With LDA, we obtain for intermetallic NiCu₂Sn₄ (space group #166) (remark: doubtful: it includes the strain energy of another functional's geometry) a heat of formation of 0.00 eV per atom.
Calculations on the zinc arsenide ZnAs₂ (space group #96) with r²SCAN yield a heat of formation of -0.22 eV per atom. Measurements on ZnAs2 (P21/c) find a formation enthalpy of -73.61 kJ/mol (emf of a molten-salt cell).